Within PBEsol, K2NaAlF6 in Fm-3m (+2% biaxial strain in the (110) plane) is found to have a cell volume per atom of 13.7 Å³/atom. As measured, unstrained K2NaAlF6 (Fm-3m) has a volume of 13.36 Å³/atom (diffraction). Within PBE, gallium bismuthide in Pm-3m, No. 221 is found to have a cell volume per atom of 26.9 Å³/atom. Ga2TeSe in R3m, No. 160 (biaxially strained by +2% in the (0001) plane) was studied in LDA, where its cell volume per atom equals 26.7 Å³/atom. Hf5CB4 in R-3m, No. 166 was studied in MACE-MPA-0 (machine-learned potential), where its cell volume per atom equals 14.0 Å³/atom. SnPbGe2 in P-4m2, No. 115 was studied in MACE-MPA-0 (machine-learned potential), where its cell volume per atom equals 30.3 Å³/atom. Within revPBE+D3, RbKBrI in P4/mmm, No. 123 (biaxially strained by +2.4% in the (001) plane) is found to have a cell volume per atom of 49.7 Å³/atom. Within PBE, Fe6CdSb4 in P-6m2, No. 187 is found to have a cell volume per atom of 17.9 Å³/atom. BaPbSn2O6 in Pmm2, No. 25 was studied in MACE-MPA-0+D3(BJ) (machine-learned potential), where its cell volume per atom equals 14.2 Å³/atom. Within LAK, PbSi3Ge4 in Amm2, No. 38 is found to have a cell volume per atom of 24.7 Å³/atom. wurtzite mercury sulfide (-2.4% uniaxial strain parallel to [11-20]) was studied in PBE, where its cell volume per atom equals 26.8 Å³/atom. Experimentally, unstrained HgS (F-43m) has a volume of 25.05 Å³/atom (diffraction). Within PBE, Ba2SnTiO6 in Pmm2 is found to have a cell volume per atom of 14.1 Å³/atom. Within r²SCAN, cristobalite-type boron phosphate in I-4, No. 82 (+0.5% uniaxial strain parallel to [100]) is found to have a cell volume per atom of 10.6 Å³/atom. In experiments on unstrained BPO4 (I-4), the volume is 10.38 Å³/atom (diffraction). HfTaGeO6 in Imm2, No. 44 was studied in SevenNet-0 (machine-learned potential), where its cell volume per atom equals 10.9 Å³/atom. Within PBE, aluminum monoxycarbide in P-6m2, No. 187 is found to have a cell volume per atom of 10.7 Å³/atom. fluorite-type PtSn2 in Fm-3m was studied in optB86b-vdW, where its cell volume per atom equals 22.9 Å³/atom. In experiments on it, the volume is 22.19 Å³/atom (diffraction). Cd5Se3Te2 in Imm2, No. 44 was studied in PBE, where its cell volume per atom equals 32.2 Å³/atom. InAl2BN4 in Amm2, No. 38 was studied in PBE+D3(BJ), where its cell volume per atom equals 14.2 Å³/atom. hexagonal diamond Sn in P63/mmc was studied in GFN1-xTB (tight binding), where its cell volume per atom equals 34.5 Å³/atom. Experimentally, Sn (I41/amd) has a volume of 27.06 Å³/atom (298 K, diffraction). Ga8P3As2Sb3 in Pm, No. 6 (biaxially strained by +2.4% in the (100) plane) was studied in LDA, where its cell volume per atom equals 24.2 Å³/atom. RhCu2Al3 in Fmm2 was studied in PBE, where its cell volume per atom equals 14.3 Å³/atom. Sc2Cd3SnO8 in Cm (+1% uniaxial strain along [001]) was studied in SevenNet-0+D3(BJ) (machine-learned potential), where its cell volume per atom equals 14.1 Å³/atom. Within SCAN, rhombohedral germanium telluride is found to have a cell volume per atom of 26.7 Å³/atom. When GeTe (Fm-3m) is measured, the volume is 27.27 Å³/atom (diffraction). Al3PAs2 in P3m1, No. 156 (biaxially strained by +1.5% in the (0001) plane) was studied in PBE+D3(BJ), where its cell volume per atom equals 22.5 Å³/atom. Within r²SCAN, NiSi3P4 in I-42m (at 4 GPa) is found to have a cell volume per atom of 16.7 Å³/atom. In the lab, NiSi3P4 (I-42m) at ambient pressure shows a volume of 17.22 Å³/atom (diffraction).